Calculated properties

Crystal; Space group; System; Functional; Remark; Formation energy [eV/atom]; experiment
Hf4Ta4TeSe3; I4mm; -; HSE06+D3(BJ); -; -0.8; -
HfTaNb4B8 (hafnium tantalum niobium boride); C2/m; -; r2SCAN; -; -0.9; -
Co-Ir-Cu-Al compound Co2IrCu3Al3; Fmm2; -; r2SCAN; -; -0.3; -
Eu3Bi2S4F4; I4/mmm; sheet, 1 layer; SevenNet-0 (machine-learned potential); doubtful: it includes the strain energy of another functional's geometry; -2.2; -
PdSnS (palladium tin sulfide); P2_13; -; SCAN+rVV10; doubtful: it includes the strain energy of another functional's geometry; -0.6; -
Rb6Li2Ag4Bi3Sb; Cm; -; PBEsol; -; -0.3; -
K3CrH6 (potassium chromium hydride); Fm-3m; -; r2SCAN+rVV10; doubtful: it includes the strain energy of another functional's geometry; -0.3; -
Ag2Fe2Rh8AlGa3; I4/mmm; -; MS1; doubtful: it includes the strain energy of another functional's geometry; -0.4; -
Mn7As2P2; Amm2; -; PBEsol; -; -0.3; -
ordered WSe0.5Te1.5; P2/m; isolated sheet, 1-layer-thick film; rVV10; -; 0.0; -
Ni-Cu compound Ni8Cu; I4/mmm; -; r2SCAN; -; 0.0; -
Ba2TiMnSe6 (barium titanium manganese selenide); P-3m1; -; r2SCAN; "not the ground state; doubtful: it includes the strain energy of another functional's geometry"; -1.5; -
CaPdAgSi2; I-4m2; -; r2SCAN+D3(BJ); -; -0.5; -
Li4Ga4S4Te3Se; P1; -; PBEsol; -; -0.8; -
IrBiS; P213; -; PET-OMAD-S (machine-learned potential); -; -0.3; -
Cu2BiSbS2F4; Amm2; -; PBEsol; -; -1.3; -
Ba3Sr3Au4Zn4As8; C2/m; -; PBEsol; -; -0.8; -
Ba2AuSb (barium gold antimonide); P4/mmm; -; r2SCAN; -; -1.0; -
Mg-Ti-Ni compound MgTiNi; P4/nmm; -; PBEsol; -; -0.3; -
HgZnS2; Pna21; -; r2SCAN+D4+SOC; doubtful: it includes the strain energy of another functional's geometry; -0.7; -
Rb4KH5; R-3m; -; HSE06; -; -0.2; -
Ti2Ni-type Hf2Rh; -; -; vdW-DF3-opt2; doubtful: it includes the strain energy of another functional's geometry; -0.6; formation enthalpy -201 kJ/mol (give or take 0.016)
Hf4Ta2NbC7 (hafnium tantalum niobium carbide); C2/m; -; r2SCAN; -; -1.0; -
InGa3Al2P6 (indium gallium aluminum phosphide); Pmm2; -; PBEsol; -; -0.4; -
Ag-Zn-Ga compound Ag8Zn2Ga; C2/m; -; HSE06; doubtful: it includes the strain energy of another functional's geometry; 0.0; -
Sr2PdCuAs4 (strontium palladium copper arsenide); Amm2; -; vdW-DF-cx; doubtful: it includes the strain energy of another functional's geometry; -0.8; -
LaBiO2Te; P21/m; -; r2SCAN; -; -2.1; -
Pt-Ni compound Pt7Ni2; P-31m; -; PBEsol; -; 0.0; -
Rb2Pd3S4 (rubidium palladium sulfide); Fddd; -; PBEsol; -; -0.8; -
Cd2Zn4S2TeSe3; C2; -; optPBE-vdW; doubtful: it includes the strain energy of another functional's geometry; -0.5; -
BiSbSSeTe; C2/m; -; r2SCAN+rVV10; doubtful: it includes the strain energy of another functional's geometry; -0.3; -
Zr3MoC2N2; Cm; -; r2SCAN+SOC; doubtful: it includes the strain energy of another functional's geometry; -1.2; -